Na3Rh(NO2)6 (R-3m): theory against experiment

### Volume
| source | value | notes |
|---|---|---|
| r2SCAN meta-GGA | 12.19 Å³/atom | calculated |
| lab | 12.32 Å³/atom | diffraction |